Calculated properties

PBEsol+SOC gives Fe2MgB2 (I4/mmm) (remark: not the ground state) a net moment of 0.4 μB per atom. LDA gives Cu2Fe3Rh2Ir (Fmmm) a net moment of 1.2 μB per atom. LDA gives ReRb2Cl6 (Fm-3m) a net moment of 0.3 μB per atom. GGA-PBEsol gives HgMn3S2Se2 (R3m) a net moment of 1.9 μB per atom. In experiments on Mn3Ge (D0_22, I4/mmm), the saturation moment per atom is 0.23 μB (298 K, composition Mn3.4Ge). HSE gives Mn3Ge (Pm-3m) (UUD spin structure) a net moment of 0.4 μB per atom. Experiment gives Ni0.75Pd0.25 (alloy, Fm-3m) a saturation moment per atom of 0.59 μB. LDA gives PdNi3 (C2/m) (spins ferromagnetic) a net moment of 0.5 μB per atom. HSE gives Cr4LaSe8 (R-3m) (FM) a net moment of 0.9 μB per atom. mBEEF gives Cs2MoBr5I (I4mm) a net moment of 0.2 μB per atom. GGA-PBEsol gives Cu4Ni5Rh (P4/mmm) a net moment of 0.1 μB per atom. WC gives Ni5Pt2Co (I4/mmm) (+1.5% [001] uniaxial strain) a net moment of 0.7 μB per atom. HSE predicts that Ni6Pd2CoFe3 (P4mm) (+1% (110) biaxial strain) has a net moment of 1.5 μB per atom. GGA-PBEsol predicts that Ni2CuSrF8 (Cmmm) (remark: doubtful: two programs disagree under PBEsol) has a net moment of 0.3 μB per atom. r²SCAN predicts that Mn2Co3Pt4Ni3 (P2/m) (+3% biaxial strain in the (001) plane) has a net moment of 1.4 μB per atom. optB86b-vdW gives V3Se2Te4 (P-6m2) a net moment of 0.3 μB per atom. Experimentally, unstrained Co0.6Ni0.4 (alloy, Fm-3m) has a saturation moment per atom of 1.33 μB. HSE gives Ni2Co3 (P4/mmm) (+2.25% (110) biaxial strain, out-of-plane dimension fixed) a net moment of 1.4 μB per atom. PBEsol+SOC predicts that BiMn2Na3O6 (C2) has a net moment of 0.0 μB per atom.